{"formula": "Cs2AgCo3F12", "sg": "C2/m", "xc": "HSE06", "computed band gap [eV]": 2.1}
{"formula": "Ca2MnTe3", "sg": "Cmcm", "xc": "r2SCAN+rVV10", "computed band gap [eV]": 1.6}
{"formula": "CsAlH4", "sg": "Pnma", "xc": "GW (G0W0 from r2SCAN)", "computed band gap [eV]": 8.2}
{"formula": "LaW2Ge2C", "sg": "P4/mmm, No. 123", "xc": "r2SCAN", "computed band gap [eV]": 0.0}
{"formula": "CsRb3W2S8", "sg": "P-3m1, No. 164", "xc": "r2SCAN+rVV10", "computed band gap [eV]": 2.3}
{"formula": "Rb2CaThO4", "sg": "P2/m, No. 10", "xc": "HSE06", "computed band gap [eV]": 4.6}
{"formula": "BaCu2GaSe4", "sg": "I-42m", "xc": "HSE06", "computed band gap [eV]": 0.0}
{"formula": "Tl2NiSnO6", "sg": "C2", "xc": "HSE06", "computed band gap [eV]": 1.1}
{"formula": "C2H8Br3CdN", "sg": "P2_1/c, No. 14", "xc": "HSE06", "computed band gap [eV]": 4.7}
{"formula": "Tl4PuS4", "sg": "C2/m", "xc": "HSE06", "computed band gap [eV]": 0.9}
{"formula": "CuScS2", "sg": "Pnma", "xc": "HSE06", "computed band gap [eV]": 2.2, "measured": "CuScS2 (P3m1): band gap = 2.05 eV (powder, diffuse reflection spectroscopy)"}
{"formula": "Cu2HgSnTeS3", "sg": "Cm, No. 8", "xc": "HSE06", "computed band gap [eV]": 0.5}